WC gives LaTiO2S (P4/mmm, No. 123) (remark: doubtful: it includes the strain energy of another functional's geometry) a ΔE_f of -2.7 eV per atom.

r2SCAN predicts that ScV4Cu3O12 (C2/m) has a theoretical band gap on the k-point mesh, which may exceed the true gap (0 if below 0.1 eV) of 0.00 eV.

PBE gives KSrVO4 (Pnma, No. 62) (+3% biaxial strain parallel to (100)) a longest Sr–neighbour distance in the first coordination sphere of 2.768 angstrom and an out-of-plane strain normal to (100) of -1.494 %.

HSEsol gives MnTe (P63/mmc, No. 194) (under uniaxial strain of +1% in the [11-20] direction) (remark: not the ground state) a theoretical VBM–CBM gap of 0.0 eV. In experiments on MnTe (P63/mmc), the band gap is 1.3 eV (roughly, an indirect gap, at liquid-helium temperature, on a bulk sample).